DFT results

[PBEsol] TaTiCo4Al2 (P4/mmm): density = 8.701 g/cm³, mean distance to the nearest neighbour = 2.520 Å, lattice constant a = 4.123 Å, lattice constant c = 5.822 Å, mean distance from the Ti site to its 8 nearest neighbours = 2.517 Å
[PBEsol] TaW2SiMo2 (I4/mmm): formation energy = -0.03 eV/atom
[r²SCAN] W2Rh4CuNi (P4/nmm): density of states within about 0.4 eV of the Fermi level = 0.663 states/eV per atom
[AM05] NbSn2 (P6422): density of states within about 0.2 eV of the Fermi level = 0.574 states/eV per atom
[MACE-MPA-0 (machine-learned potential)] Zn3InAlSe6 (R3), (0001) plane strained biaxially by +3%: energy relative to the unstrained cell = 12.21 meV/atom, mean in-plane stress, positive in tension = 2.380 GPa
[PET-OMAD-S+D3(BJ) (machine-learned potential)] Cu2SnS2Se (Cmc21): shear modulus (Hill average) = 22.58 GPa, Young's modulus (Hill average) = 61.82 GPa, Poisson's ratio (Hill average) = 0.369, longitudinal speed of sound in a polycrystal = 4.471 km/s, transverse speed of sound in a polycrystal = 2.039 km/s, elastic Debye temperature = 252.9 K
[MGGAC] Cd3Zn3S4Se2 (C2/m): hole mass (harmonic mean over directions) = 0.502 m_e
[HSE06] AgCuAl2S4 (I-42m), (001) plane strained biaxially by +1%: electron effective mass = 0.25 m_e
[r²SCAN+rVV10] alpha-PbO (P4/nmm), -1% uniaxial strain parallel to [110]: volume = 19.8 Å³/atom [experiment: unstrained PbO (P4/nmm): volume = 19.67 Å³/atom (182 K, diffraction)]
[HSE06] NbIr2 (P6/mmm): lowest optical phonon at the zone centre (negative if imaginary) = 138.1 cm⁻¹
[SCAN] NbIr (Pmma): volume = 15.5 Å³/atom [experiment: NbIr (P4/mmm): volume = 15.66 Å³/atom (diffraction)]
[HSE06+D3] C10H6Se2 (P-1), (001) plane strained biaxially by +1%: calculated band gap = 3.14 eV
[HSE06] Th4N2Sb2SO (C222): formation energy = -1.88 eV/atom
[PET-MAD-S 1.6 (machine-learned potential)] Hf2RhHg3 (P4mm): elastic constant C44 = 40.15 GPa, Poisson's ratio (Hill average) = 0.373, longitudinal speed of sound in a polycrystal = 3.100 km/s, transverse speed of sound in a polycrystal = 1.394 km/s, elastic Debye temperature = 172.7 K
[PBEsol] Ru3PtGa4 (R-3m): volume = 13.6 Å³/atom
[AM05] Y3Ni2Ag3 (P-62m) (remark: doubtful: it includes the strain energy of another functional's geometry): formation energy = -0.33 eV/atom
[HSE06] ScSeTe (P-1): calculated band gap = 0.89 eV
[r²SCAN] TiAu2 (I4/mmm), (110) plane strained biaxially by -0.75%: magnetic moment = 0.17 μB/atom
[r²SCAN] Gd2MoO6 (I-42m), under an applied pressure of 4 GPa: largest spin moment on one atom = 6.750 μB
[PET-OMat-S (machine-learned potential)] Ga5AlP4Sb2 (Pmm2): lowest optical phonon at the zone centre (negative if imaginary) = 50.43 cm⁻¹
[r²SCAN] YFeTl5 (I4/mmm): density of states within about 0.4 eV of the Fermi level = 0.481 states/eV per atom, shear modulus (Hill average) = 19.80 GPa, Young's modulus (Hill average) = 52.94 GPa, largest spin moment on one atom = 2.957 μB, Poisson's ratio (Hill average) = 0.337, longitudinal speed of sound in a polycrystal = 2.701 km/s
[PET-MAD-S 1.6 (machine-learned potential)] Y2ZrIr3 (P4/mmm), (001) plane strained biaxially by +1%: volume = 19.5 Å³/atom
[HSE06] Na2ScSbSe2S2 (P2/m): calculated band gap = 1.80 eV
[HSE06] Ba2PbS3 (P-3m1), P3m1 order with 17% unlike pairs: formation energy = -1.70 eV/atom
[r²SCAN] SrAg2SnS3Se (P1), -1.5% uniaxial strain along [010]: volume = 24.7 Å³/atom
[MACE-MPA-0 (machine-learned potential)] Ni4In2SnSb (Pm): bulk modulus = 104 GPa
[r²SCAN+D3(BJ)] C16H10ZnN4O2 (P-1) (remark: doubtful: it relaxed to a cell whose proportions differ from the given one's by over 8%): lowest optical phonon at the zone centre (negative if imaginary) = -106.6 cm⁻¹, mean electronic relative permittivity = 3.302, long-wavelength refractive index (mean over directions) = 1.817
[DD-r²SCANH] Mg2AsN3 (Cmc21), sheared by +1.12% between the [100] and [001] axes: calculated band gap = 4.93 eV
[r²SCAN+rVV10] β-Cr2N: volume = 9.4 Å³/atom [experiment: volume = 9.97 Å³/atom (diffraction)]
[PBEsol] Y4Zn3In (R-3m), (11-20) in-plane biaxial strain of +2%, no out-of-plane cell relaxation: density of states within about 0.2 eV of the Fermi level = 0.929 states/eV per atom, energy relative to the unstrained cell = 7.968 meV/atom, mean in-plane stress, positive in tension = 2.906 GPa
[PET-OMat-S+D3(BJ) (machine-learned potential)] Cd5Be2S6Se (R3m): formation energy = -0.68 eV/atom
[SCAN] TiW2Al6 (C222), under an applied pressure of 3 GPa: density of states within about 0.2 eV of the Fermi level = 0.759 states/eV per atom